First-principles data

Compound & Space group & Case & experiment & Theory & Remark & Result \\
\hline
rhombohedral Fe6Si & R-3m, rhombohedral & ISPIN = 1 & - & LDA & - & D(E) averaged from about 0.2 eV below to about 0.2 eV above EF 2.714 states/eV per atom \\
tetragonal Fe5PtCoNi3 & P4mm, tetragonal & - & - & PET-OMat-S (machine-learned potential) & - & elastic stiffness constant C11 136.3 GPa; elastic stiffness constant C12 -154.2 GPa; elastic stiffness constant C13 -13.17 GPa; elastic stiffness constant C33 111.1 GPa; elastic stiffness constant C44 127.9 GPa \\
Hf2FePtSb2 & I-42d & +2.4% biaxial strain in the (001) plane & - & AK13 & - & theoretical minimum direct energy gap 1.192 eV \\
orthorhombic Ir5Ni & Amm2, orthorhombic & at 2 gigapascals & - & BLYP & - & D(E) averaged from about 0.2 eV below to about 0.2 eV above EF 1.349 states/eV per atom \\
cubic Hg2C & Fm-3m, cubic & - & - & PET-MAD-S 1.6 (machine-learned potential) & - & enthalpy of formation 1.62 eV/atom \\
monoclinic Ni2Fe2Co2Pd & Cm, monoclinic & R3m chemical order, 0% hetero-pairs & - & GGA-PBEsol & - & magnetic moment 1.44 μB/atom \\
rhombohedral V4TiC5 & R-3m, rhombohedral & +1% (0001) biaxial strain & - & GGA-PBEsol & - & atomic volume 9.1 A^3/atom \\
orthorhombic Sr3Cd2Sn2 & Immm, orthorhombic & - & - & r²SCAN & - & D(E) averaged from about 0.2 eV below to about 0.2 eV above EF 0.454 states/eV per atom \\
triclinic C3H6N10O3 & P1, triclinic & at 2 gigapascals & - & optB88-vdW & doubtful & me* 5.09 mₑ \\
orthorhombic Na2SiSe3 & Cmc21, orthorhombic & -0.5% (001) biaxial strain & - & PET-OMat-S+D3(BJ) (machine-learned potential) & - & E_strain 0.289 meV atom⁻¹; avg. in-plane stress (+ = tension) -0.338 GPa \\
orthorhombic W2S2TeSe & Imm2, orthorhombic & - & - & r2SCAN-L & - & D(E) averaged from about 0.4 eV below to about 0.4 eV above EF 0.492 states/eV per atom \\
Y3Ir2AgIn3 & P-62m & at 8 GPa & - & HSE12s & - & D(E) averaged from about 0.2 eV below to about 0.2 eV above EF 0.484 states/eV per atom \\
Co2Pt3Cu2 & R3m & - & - & GGA-PBEsol & doubtful & atomic volume 13.0 A^3/atom \\
hexagonal VRuGa & P63/mmc, hexagonal & lattice fixed to that of VNiGa & - & HSE & - & elastic stiffness constant C33 504.4 GPa; elastic stiffness constant C44 29.21 GPa; Hill-averaged Poisson ratio 0.388; longitudinal sound speed in the polycrystalline material 6.452 km/s; polycrystalline transverse sound velocity 2.758 km/s; elastic Debye temperature θD 400.2 K \\
tetragonal Hf8NiPd & P4/mmm, tetragonal & -1% [110] uniaxial strain & - & r²SCAN & - & mean lateral strain ε_lat 0.383 % \\
monoclinic Cu2InBi2 & P21/m, monoclinic & lattice fixed to that of Au2InBi2 & - & r²SCAN & doubtful & D(E) averaged from about 0.2 eV below to about 0.2 eV above EF 0.393 states/eV per atom \\
cubic TbNiBi & F-43m, cubic & - & - & WC & - & magnetic moment 1.99 μB/atom \\
Sb3Te4 & R-3m & - & - & rev-vdW-DF2 & - & theoretical bandgap 0.00 eV \\
Ti6NbAl5 & P2/m & - & - & GGA-PBEsol & - & atomic volume 16.0 A^3/atom \\
cubic PbVO3 & - & - & PbVO3 (P4mm): volume 13.49 Å³/atom (293 K, diffraction) & MACE-MPA-0 (machine-learned potential) & - & atomic volume 12.4 A^3/atom \\
rhombohedral W2CoAl3 & R-3m, rhombohedral & - & - & PBEsol+DMFT & - & maximum long-time d-shell magnetic moment in the paramagnetic phase 0.104 Bohr magnetons; largest instantaneous d-shell moment m_inst 1.343 Bohr magnetons; quasi-particle mass in units of the bare band mass 1.170 \\
tetragonal Ti7Cr & I4/mmm, tetragonal & - & - & HSE12s & - & atomic volume 16.4 A^3/atom \\
trigonal HgB2C8N8 & P-3m1, trigonal & at 1 gigapascals & - & rev-vdW-DF2 & - & me* 1.29 mₑ \\
21R-silicon carbide & - & at 8 gigapascals & SiC (P3m1) at ambient pressure: volume 10.35 Å³/atom (diffraction) & GGA-PBEsol & - & atomic volume 10.0 A^3/atom \\
hexagonal Y3Pt2In3 & P-62m, hexagonal & - & - & GGA-PBEsol & - & enthalpy of formation -0.91 eV/atom \\
MgCu2SiSe4 & Pmn21 & - & volume 21.98 Å³/atom (293 K, diffraction) & MACE-MPA-0 (machine-learned potential) & - & atomic volume 22.6 A^3/atom \\
orthorhombic AgHg2InSe2S2 & Fmm2, orthorhombic & - & - & AM05 & doubtful: the gap is so narrow that the bands may be crossed or inverted & theoretical bandgap 0.04 eV \\
ScAl2BP4 & Imm2 & - & - & r²SCAN & - & D(E) averaged from about 0.2 eV below to about 0.2 eV above EF 0.226 states/eV per atom \\
monoclinic Ag2CdGeS3Se & Cm, monoclinic & - & - & PET-OMat-S (machine-learned potential) & - & bulk modulus B 51 GPa \\
tetragonal PtPd3Ni4 & I4/mmm, tetragonal & -1.5% (001) biaxial strain & - & TM & - & magnetic moment 0.55 μB/atom \\
orthorhombic CsO2Cl & Cmcm, orthorhombic & +1.5% (100) biaxial strain & - & r²SCAN & - & atomic volume 23.3 A^3/atom \\
orthorhombic ordered Ti2Zn0.5Cd0.5 & Pmmn, orthorhombic & - & - & HISS & - & theoretical bandgap 0.00 eV \\